Compound  Symmetry  Functional  Atomic volume [A^3/atom]  experimental value
LiH$_{2}$AsO$_{4}$  Pna2$_{1}$  r²SCAN  11  volume 11.31 Å³/atom (diffraction)
W$_{2}$FeYO$_{8}$  P-1  r²SCAN+U  12  -
Li2MgSiS4  Pmn21  PBE0  20  -
CrPrO$_{4}$  I4$_{1}$/amd  r²SCAN+U  15  volume 14.45 Å³/atom (diffraction)
Al$_{2}$Ga$_{2}$Fe$_{2}$Ba$_{3}$O$_{12}$  P2$_{1}$  r²SCAN+U  16  -
CuZn2AlTe4  I-42m  r²SCAN+rVV10  28  -
CoBaF$_{4}$  Cmc2$_{1}$  r²SCAN  15  volume 15.11 Å³/atom (296 K, diffraction)
RuCoSr$_{2}$O$_{6}$  C2/m  r²SCAN+U  12  -
SnNa$_{2}$F$_{6}$  P4$_{2}$/mnm  r²SCAN  14  -
Ag$_{2}$TeS$_{3}$  Cc  r²SCAN+rVV10  23  volume 22.90 Å³/atom (diffraction)
Tl$_{3}$Eu  P6$_{3}$/mmc  r²SCAN  29  Tl3Eu (Pm-3m): volume 26.26 Å³/atom (diffraction)
Ni$_{5}$Mn  Cmmm  r²SCAN  11  -
W$_{2}$Na$_{2}$O$_{7}$  Cmc2$_{1}$  r²SCAN  13  W2Na2O7 (Cmce): volume 14.36 Å³/atom (diffraction)
Mo$_{2}$NbO$_{6}$  P4$_{2}$/mnm  r²SCAN  12  -
V$_{2}$ScO$_{6}$  Cm  r²SCAN+U+rVV10  13  -
Ti2Zn2In  P4/m  r²SCAN  17  -
Sn$_{2}$K$_{2}$Se$_{5}$  C2/c  r²SCAN+rVV10  30  -
Pd$_{9}$Si$_{2}$  Pnma  r²SCAN  15  -
Cd$_{3}$MgS$_{4}$  P-43m  r²SCAN+rVV10  24  -
BaSr$_{2}$P$_{2}$O$_{8}$  R-3m  r²SCAN  13  -
Ti3VC4  Pm-3m  r²SCAN  10  -
Co$_{6}$FeMn$_{5}$  Cmmm  r²SCAN  12  -
InCd$_{2}$CuS$_{4}$  I-42m  r²SCAN  23  -
Al$_{3}$Mg$_{9}$Ca  C2/m  r²SCAN  22  -
Cd$_{4}$SeS$_{3}$  Pmn2$_{1}$  r²SCAN+rVV10  26  -
GaBiO$_{3}$  Pcca  r²SCAN  14  -
CaCu5-type Fe$_{5}$Y  P6/mmm  r²SCAN  15  volume 13.90 Å³/atom (diffraction)
OsReTa$_{2}$  Fm-3m  r²SCAN  16  -
ZnBaOS  Cmcm  r²SCAN  20  volume 19.47 Å³/atom (240 K, diffraction)
CuGaGeS4  I-4  r²SCAN+rVV10  20  -
ZnLiN  F-43m  r²SCAN  10  volume 9.67 Å³/atom (diffraction)
AlCuNi  P-3m1  r²SCAN  12  -